DFT results

- SnCaKRbO$_{4}$ (space group P2/m): mBEEF V/N 15.7 Å³/atom
- ordered Ge$_{0.6}$Si$_{0.4}$ (space group Imm2): GFN1-xTB (tight binding) V/N 23.4 Å³/atom
- B$_{4}$Al$_{3}$Sb$_{4}$As$_{3}$ (space group R3m): MACE-MPA-0 (machine-learned potential) V/N 20.6 Å³/atom
- InAu$_{3}$ (space group Pm-3m): PBEsol E$_{f}$ -0.11 eV per atom
- GaRe$_{2}$C (space group R3m): HISS lowest zone-centre optic mode frequency (negative when imaginary) -277.9 cm^-1
- W$_{2}$Ta$_{3}$ (space group R-3m): RPA@r²SCAN E$_{f}$ -0.07 eV per atom
- Pt$_{2}$CsFr$_{3}$H$_{4}$ (space group Amm2): HSE06 lowest zone-centre optic mode frequency (negative when imaginary) 20.61 cm^-1
- Ga$_{2}$PtPdCa (space group I-4m2): LDA E$_{f}$ -0.81 eV per atom
- K2PF5 (space group I4mm): DD-RSH-CAM computed smallest valence-to-conduction band gap at the same k-point 9.695 eV
- AlV$_{5}$ (space group Cmmm), at the lattice parameters of Nb$_{5}$Al: PBEsol DOS near E$_{F}$ (about ±0.2 eV) 1.384 states/eV per atom
- LiYTe2 (space group P4/mmm): HSE06 ρ$_{calc}$ 5.127 g/cc, mean nearest-neighbor separation 2.984 Å, a-axis lattice constant 4.365 Å, lattice parameter c 5.968 Å, Te-site bond length averaged over the 6 nearest neighbours 3.052 Å
- InOs$_{2}$Ta (space group Fm-3m): PBEsol a-axis lattice constant 6.345 Å, ρ$_{calc}$ 17.58 g/cc, mean nearest-neighbor separation 2.748 Å
- spinel nickel germanate, biaxial ε$_{∥}$ = +2%, (001) plane: HSE06 (remark: without LO-TO splitting) highest-frequency Γ mode without LO–TO splitting 751 cm^-1
- SnCdTeO$_{6}$ (space group P312): BEEF-vdW V/N 13.7 Å³/atom
- AgRbSeTe$_{2}$ (space group C2/c): PBEsol bulk modulus 28 GPa
- Al$_{2}$K$_{2}$Po$_{3}$Te (space group Fmm2): r²SCAN+SOC effective mass of electrons 0.35 m_e
- lutetium hexaboride (LuB$_{6}$) (space group Pm-3m): PBEsol lowest zone-centre optic mode frequency (negative when imaginary) 37.09 cm^-1
- Li (space group Im-3m): PBEsol V/N 20.3 Å³/atom [experimental value: volume 21.61 Å³/atom (293 K, diffraction)]
- Al$_{2}$Na$_{6}$AsP$_{3}$ (space group Cm): r2SCAN average electronic part of the relative permittivity 5.866, long-wavelength index of refraction (isotropic average) 2.422
- elpasolite cesium silver bismuth bromide, biaxial ε$_{∥}$ = +1%, (001) plane: HSE06 computed smallest valence-to-conduction band gap at the same k-point 3.254 eV, total energy per atom referenced to zero strain 0.668 meV atom⁻¹, avg. in-plane stress (+ = tension) 0.300 GPa [experimental value: Cs2AgBiBr6 (Fm-3m): smallest direct gap 2.5 eV (film, optical absorption)]
- WC-type ruthenium monoboride, (10-10)-plane biaxial strain: +2%, cell clamped out of plane: SG4 lowest zone-centre optic mode frequency (negative when imaginary) 516.2 cm^-1
- AuAgNa$_{2}$Se$_{2}$ (space group P-6m2): TM V/N 21.6 Å³/atom
- IrLaH$_{6}$ (space group R-3m), (11-20)-plane biaxial strain: +2.4%, cell clamped out of plane: r2SCAN mean nearest-neighbor separation 1.774 Å, shortest H–neighbor distance in the first coordination shell 1.658 Å, largest H–ligand distance in the first coordination shell 1.658 Å
- Co$_{2}$FeSb (space group I4/mmm), biaxial ε$_{∥}$ = -1%, (001) plane: PBEsol lowest zone-centre optic mode frequency (negative when imaginary) 138.9 cm^-1